Crystal  Symmetry  System  Theory  Result  measured
monoclinic CaMg6V5O12 (calcium magnesium vanadium oxide)  Cm, #8  -  r²SCAN+U  computed E_g^dir 2.35 eV  -
orthorhombic GdRuO3 (gadolinium ruthenium oxide)  Pnma, #62  -  HSE  computed E_g^dir 1.79 eV; theoretical density 8.72 g/cc; energy relative to the most stable decomposition products 31 meV per atom  -
triclinic PdZrF8 (palladium zirconium fluoride)  P-1, #2  -  r²SCAN+rVV10  computed E_g^dir 1.37 eV  -
Bi2Mg8Te5  P3m1  -  HSE  computed E_g^dir 1.13 eV  -
tetragonal RuSi2O7  I4/m, #87  -  r²SCAN+rVV10  computed E_g^dir 0.99 eV  -
monoclinic TiSn2O4 (titanium tin oxide)  C2/m, #12  -  r²SCAN+rVV10  computed E_g^dir 1.49 eV  TiSn2O4 (P42/mbc): band gap = 1.5 eV (powder, surface photovoltage spectroscopy)
CaY2Te4  P2/m  -  HSE  computed E_g^dir 1.22 eV; computed E_g^SOC 0.91 eV  -
Sr3O2(SO4)  P-1  -  r²SCAN  computed E_g^dir 4.04 eV  -
BaNi2TiO6  Cmc21  -  r²SCAN+U  computed E_g^dir 0.84 eV  -
rhombohedral BiSbS3  R3m, #160  -  HSE  computed E_g^dir 1.04 eV  -
orthorhombic Rh2O3 (rhodium oxide)  Pbca, #61  spin-paired calculation  r²SCAN+U  computed E_g^dir 0.95 eV  Rh2O3 (III, Pbca): band gap = 1.2 eV
triclinic Sr7Ta4V2O21 (strontium tantalum vanadium oxide)  P1, #1  -  r²SCAN  computed E_g^dir 0.60 eV; computed E_g^SOC 0.58 eV  -
triclinic BeB9O13(OH)3  P1, #1  -  HSE  computed E_g^dir 9.08 eV  -
beta-Mg2Si  -  -  HSE  computed E_g^dir 2.54 eV  smallest direct gap = 2.1 eV (fluorite, Γ15 to Γ1 transition, from optical spectra)
Sc2S3  C2/m  -  HSE  computed E_g^dir 2.49 eV  Sc2S3 (Fddd): band gap = 2.8 eV
B1 MgSe  -  -  HSE  computed E_g^dir 3.52 eV  MgSe (zinc blende, F-43m): band gap = 4.05 eV (300 K)
tetragonal YZr2NbO8 (yttrium zirconium niobium oxide)  I-42m, #121  -  HSE  computed E_g^dir 5.35 eV  -
rock-salt BaTe  -  -  HSE  computed E_g^dir 2.72 eV  -
CdTe  Pm-3n  -  HSE  computed E_g^dir 1.53 eV; computed E_g^SOC 1.35 eV  CdTe (F-43m): band gap = 1.56 eV (bulk); CdTe (zinc blende, F-43m): band gap = 1.5 eV
triclinic Mg2WSe5 (magnesium tungsten selenide)  P-1, #2  -  r²SCAN+rVV10  computed E_g^dir 1.43 eV  -
Be2AlO2N  P3m1  -  HSE  computed E_g^dir 6.79 eV  -
orthorhombic Gd2HfO5 (gadolinium hafnium oxide)  Cmcm, #63  -  HSE  computed E_g^dir 5.59 eV  -
zinc-blende CuBr  -  -  HSE  computed E_g^dir 2.20 eV  band gap = 2.94 eV (298 K)
monoclinic FeO2 (iron oxide)  C2/m, #12  -  r²SCAN  computed E_g^dir 0.14 eV  -